Simulation summary

Compound; Symmetry; System; Method; Remark; Result; experimental value
Bi2S2Se; R-3m, No. 166; -; r²SCAN+D3(BJ); -; "mh* (harmonic average over directions) 0.696 mₑ; Voigt–Reuss–Hill shear modulus 21.05 GPa; Young's modulus E in the Hill approximation 52.62 GPa; elastic stiffness c11 90.68 GPa; elastic stiffness c12 27.92 GPa"; -
BiIn; P-6m2, No. 187; -1% uniaxial strain along [0001]; TM; doubtful: it relaxed to a cell whose proportions differ from the given one's by over 8%; V/N 28 A^3/atom; unstrained BiIn (P4/nmm): volume 29.88 Å³/atom (diffraction)
HfTi5Sn4; P4/m; +0.75% biaxial strain in the (001) plane; MACE-MPA-0 (machine-learned potential); -; V/N 20 A^3/atom; -
Mg4MnSe4Te; I-4, No. 82; -; BEEF-vdW; -; highest spin moment of any atom 4.267 μB; -
CsIrS2; P63/mmc, No. 194; -; HSE06; -; elastic Debye temperature θD 290.3 K; -
ordered BeS0.5Te0.5; Pmc21, No. 26; -; r²SCAN-L; -; V/N 18 A^3/atom; -
MnFe5Cd4; P4/mmm; -; OFR2; -; "density of states within about 0.2 eV of the Fermi energy 0.741 states/eV per atom; spin polarisation in the vicinity of the Fermi level -23.43 %; highest spin moment of any atom 2.675 μB"; -
P; Pm-3m; -; r²SCAN+D3(BJ); doubtful; "Voigt–Reuss–Hill shear modulus 58.95 GPa; Young's modulus E in the Hill approximation 153.4 GPa; Hill-averaged Poisson ratio 0.301"; P (white, I-43m): shear modulus 1.77 GPa, Young's modulus 4.61 GPa, Poisson's ratio 0.335
face-centered cubic Ar; -; at 3 GPa; DSH; -; theoretical minimum direct band gap 14.31 eV; Ar (Fm-3m) at ambient pressure: band gap 14.2 eV (exciton series limit in absorption and reflection)
Nb5Mo; P4/mmm; +1.8% shear strain between [001] and [110]; r2SCAN; -; "mean NN distance 2.788 Å; shortest center-to-vertex distance in the Mo coordination polyhedron 2.758 Å; first-shell Mo bond distance (max.) 2.828 Å"; -
TiZnCd2; P4/mmm; -; r2SCAN; doubtful: a missing or small moment may come from starting with too little spin, or none; incompressibility 93 GPa; -
F6PtZn; R-3, No. 148; -; PBEsol; -; electron effective mass 2.59 mₑ; -